Compound & Functional & Highest spin moment of any atom [Bohr magnetons] & measured \\
\hline
triphylite (LiFePO₄) & WC & 3.572 & ordered moment 4.09 μB (for Fe) \\